Compound & Space group & Case & expt. & Functional & Calculated band gap [eV] \\
\hline
MgCd3S4 & Pmn2_1, no. 31 & - & - & DD-RSH-CAM with spin-orbit coupling & 3.42 \\
BaCuAs2 & Cmcm, no. 63 & - & - & r2SCAN+rVV10 & 0.00 \\
In5As3Se3 & Cm, no. 8 & - & - & HSE06 & 1.00 \\
Sr2CaI6 & P42/mnm & - & - & HSE06 & 4.72 \\
NaGe2N3 & Cmc2_1, no. 36 & - & - & HSE06 & 4.07 \\
BaSr5O6 & C2/m, no. 12 & - & - & HSE06 & 4.44 \\
NiIn2Se4 & P-3m1, no. 164 & - & - & HSE06 & 1.35 \\
wurtz-stannite Ag2CdGeS4 & - & - & Ag2CdGeS4 (Pna21): band gap 2.32 eV (UV/vis/NIR diffuse reflectance) & HSE06 & 1.75 \\
Mg2In2Se4S & P-3m1, no. 164 & - & - & HSE06 & 1.73 \\
Rb2V3O8 & P4bm, no. 100 & - & - & HSE06 & 2.94 \\
chalcopyrite ZnGeP2 & - & - & band gap 2.2 eV (chalcopyrite, 298 K) & HSEsol & 1.80 \\
HfZr2C3 & P-3m1, no. 164 & - & - & r2SCAN & 0.00 \\
PaAg2 & P6/mmm & no spin & - & r2SCAN+rVV10 & 0.00 \\
wurtzite ZnO & - & - & band gap 3.4 eV (wurtzite, 300 K) & QSGW & 4.57 \\
BiAsTeSe2 & R3m & - & - & HSE06 & 0.50 \\
realgar (As4S4) & P21/c & - & band gap 2.4 eV (α-realgar) & HSE06 & 2.54 \\
Ba7Sr8VO16 & R-3m & - & - & r2SCAN0 & 3.58 \\
KScO2 & R-3m, no. 166 & - & - & HSE06 & 5.36 \\
Ba8Sr8Ca8Mo7SeO48 & F-43m & - & - & HSE06 & 3.50 \\
MnSn15O32 & Fmmm, no. 69 & - & - & r2SCANh & 2.98 \\
KCdAs & P4/nmm & - & - & an optimally tuned hybrid with spin-orbit coupling & 0.83 \\
InSiS3 & R-3, no. 148 & - & - & HSE06 & 2.26 \\
BaZn(CN2)2 & Pbca, no. 61 & - & - & HSE06 & 4.99 \\
CuAlSnSe4 & I-4 & - & CuAlSnSe4 (tetragonal): band gap 1.9 eV & HSE06 & 1.77 \\